Calculated properties

When ordered Ge0.75Si0.25 (space group C2/m, no. 12) is calculated with HSE06@PBE, the calculated bandgap energy is 1.0 eV.
When ordered Cd0.125Hg0.125Zn0.75Te (space group Cm, no. 8) is calculated with Stillinger-Weber (force field), the Voigt–Reuss–Hill shear modulus is 19.51 GPa, the E_Hill is 51.77 GPa, the Poisson's ratio from the Hill-averaged bulk and shear moduli is 0.327, the polycrystalline longitudinal sound velocity is 3.543 km s⁻¹, the speed of sound (shear waves, polycrystal) is 1.797 km s⁻¹ and the Debye temperature from elastic wave velocities is 193.8 K.
Experiment gives InAs (wurtzite, P63mc) a band gap of 0.44 eV (nanostructure, 300 K, polarized photocurrent spectroscopy). We ran PBE0 on wurtzite InAs (space group P63mc) and found that its calculated minimum direct energy gap is 1.099 eV.
We ran PBEsol+D3(BJ) on Rb2Sn2AsBi (space group P3m1) (remark: doubtful: the gap is so narrow that the bands may be crossed or inverted) and found that its calculated bandgap energy is 0.1 eV.